Computed values

| crystal | space group | system | experimental value | theory | remark | result |
|---|---|---|---|---|---|---|
| ordered Mg0.25Cd0.75S | P3m1 | [0001] axis strained by +3%, remaining dimensions unchanged | - | DFT-PBEsol | without LO-TO splitting | highest-frequency Γ mode without LO–TO splitting 340 1/cm |
| Al2GaB6 | R-3m | - | - | PET-MAD-S 1.6 (machine-learned potential) | - | ΔHf 0.1 eV/atom |
| LaPdZn2Si | I4mm | - | - | DFT (r2SCAN) | - | ΔHf -0.7 eV/atom |
| ZnInAlS4 | I-4 | - | - | DFT-PBEsol | - | lowest zone-centre optic mode frequency (negative when imaginary) 90.44 1/cm; ε∞ (isotropic average) 5.966; lattice thermal conductivity (κxx + κyy + κzz)/3 at room temperature 8.621 W m⁻¹ K⁻¹; 300 K lattice thermal conductivity (LTC) transverse to the c axis 8.370 W m⁻¹ K⁻¹; average lattice thermal conductivity of the isotopically pure crystal at room temperature 8.781 W m⁻¹ K⁻¹; isotropically averaged refractive index n(λ → ∞) 2.442 |
| Sr2MgAlIn2 | P1 | - | - | PBEsol+D3(BJ) | - | computed band gap 0.0 eV |
| famatinite-type In0.25Ga0.75N | - | - | - | DFT-PBEsol | - | volume 12 Å3/atom |
| Ga7As5Sb2 | I-4m2 | - | - | DFT-PBEsol | - | elastic stiffness coefficient c44 47.58 GPa; ν_VRH 0.248; empirically estimated Vickers hardness 5.737 GPa; longitudinal acoustic velocity (polycrystalline average) 4.578 km/s; transverse acoustic velocity vT in polycrystalline form 2.651 km/s; Debye temperature from elastic wave velocities 302.6 K |
| FeB-type HfSi | - | under +2.25% shear between [010] and [100] | - | optPBE-vdW | - | electronic density of states near the Fermi level (within about 0.2 eV) 0.228 states/eV per atom; strain energy Es 3.820 meV/atom; tangential stress 3.145 GPa |
| wurtzite AlAs | P63mc | at 3 GPa | AlAs (F-43m) at ambient pressure: volume 22.67 Å³/atom (diffraction) | DFT (r2SCAN) | - | volume 22 Å3/atom |
| Ti2TaGe3 | Pmmm | - | - | HSE12s | - | computed band gap 0.0 eV |
| CaCd3O4 | Pmmm | - | - | hybrid DFT (HSE06) | - | computed band gap 1.6 eV |
| NbTaSi | I4/mmm | - | - | r2SCAN+SOC | - | electronic density of states near the Fermi level (within about 0.4 eV) 0.498 states/eV per atom |
| W2IrCu | Cmmm | - | - | DFT (r2SCAN) | - | total EPC strength λ 0.515; electronic mean free path ℓ at room temperature 6.509 nm |
| ordered AgIn0.5Ga0.5Te0.5Se1.5 | P1 | - | - | hybrid DFT (HSE06) | - | maximum zone-centre vibrational frequency of the computational cell 233.2 1/cm; energy relative to the composition-weighted average of Ag2In2TeSe3 and Ag2Ga2TeSe3 in their C2 forms 0.751 meV/atom |
| PbMnF6 | R-3 | - | - | DFT (r2SCAN) | - | conduction-band effective mass 1.63 m0 |
| CaMg2Ag2 | I4/mmm | biaxially strained by +2% in the (100) plane | - | DFT (r2SCAN) | - | volume 23 Å3/atom |
| LiCa4P3N6 | Im-3m | - | - | SCAN+rVV10 | - | volume 15 Å3/atom |
| Hg3HfTi2N6 | C2/m | - | - | PET-OMat-S (machine-learned potential) | - | volume 14 Å3/atom |
| HgRh2NiC | P4/mmm | - | - | DFT (r2SCAN) | - | lowest zone-centre optic mode frequency (negative when imaginary) 79.89 1/cm |
| VCo2Zn | P4/mmm | +4.5% shear strain between [110] and [001] | - | PBEsol+DMFT | - | computed band gap 0.0 eV |
| KPN2 | Fd-3m | - | - | PET-OMat-S (machine-learned potential) | - | lowest zone-centre optic mode frequency (negative when imaginary) -189.4 1/cm |
| ordered In0.75Al0.25P | Pm | - | - | PET-MAD-S 1.6 (machine-learned potential) | - | volume 24 Å3/atom |
| PdSn2 | Fm-3m | uniaxially strained by -1.5% along [001] | unstrained PdSn2 (phase not stated): band gap 0 eV (a metal, no gap) | PBEsol+DMFT | - | computed band gap 0.0 eV |
| MgSiP2 | Cm | - | MgSiP2 (I-42d): volume 20.65 Å³/atom (diffraction) | DFT-PBEsol | - | volume 21 Å3/atom |
| Ca2AlTaO6 | Fm-3m | - | - | hybrid DFT (HSE06) | - | ΔHf -3.1 eV/atom |
| AuGaO2 | P63/mmc | - | - | DFT (r2SCAN) | without LO-TO splitting | highest-frequency Γ mode without LO–TO splitting 711 1/cm |
| TaVMoP3 | Cm | - | - | DFT-PBEsol | - | compression modulus 211 GPa |
| CuZr2Sb3 | P-4m2 | - | - | rSCAN | - | computed band gap 0.0 eV |
| Sn4S2SeTe | C2/m | - | - | PET-OMat-S (machine-learned potential) | - | volume 28 Å3/atom |
| ScPt5Al2 | I4/mmm | using the YPt5Al2 cell parameters | - | DFT-PBEsol | - | average nearest-neighbor distance 2.675 angstrom; average nearest-neighbor distance at the 12-coordinate Sc site 2.901 angstrom |
| CdPbF6 | R-3 | - | - | PBEsol+D3 | - | computed band gap 2.1 eV |
| K2TiTeO6 | Fm-3m | on the lattice of K2HfTeO6 | - | DFT-PBEsol | doubtful | ε∞ (isotropic average) 5.907; isotropically averaged refractive index n(λ → ∞) 2.430 |